Formula & Symmetry & System & Functional & Result & experiment \\
\hline
ScCo$_2$Sn & Fm-3m & +3% biaxial strain in the (001) plane & LDA & average DOS within approximately ±0.2 eV of the Fermi level 0.538 states/eV per atom; mean Fermi velocity ⟨v$_F$⟩ 3.158 10⁵ m/s; spin polarization near the Fermi level 49.19 %; largest local spin magnetic moment μ$_{spin}$ 0.598 μ_B & unstrained ScCo2Sn (Fm-3m): ordered moment 0.55 μB (for Co, magnetization at 5 K) \\
NbRh2Pd & P4/mmm & - & r2SCAN & product of resistivity and electron mean free path in the ab plane 9.436 10⁻¹⁶ Ω m²; ρλ product along [001] 11.03 10⁻¹⁶ Ω m² & - \\
BaSr$_2$As$_2$ & P-3m1 & - & r²SCAN0 & calculated electronic band gap 2.92 eV & - \\
Cs2ZnPbCl6 & Fm-3m & - & HSE06 & calculated electronic band gap 3.56 eV & - \\